{"formula": "LuO4P", "sg": "#125", "observed": "LuO4P (I41/amd): volume 11.44 Å³/atom (298 K, diffraction)", "xc": "HSE06", "mean atomic volume [Å^3/atom]": 10.5}
{"formula": "CuRhScSi", "sg": "#216", "xc": "PBEsol", "density of states within about 0.2 eV of the Fermi energy [states/eV per atom]": 0.523, "mean carrier speed at the Fermi energy [10⁵ m/s]": 4.356, "Drude ħω_p (rms average over x, y and z) [eV]": 4.417, "directionally averaged resistivity–mean free path product [10⁻¹⁶ Ω m²]": 11.56}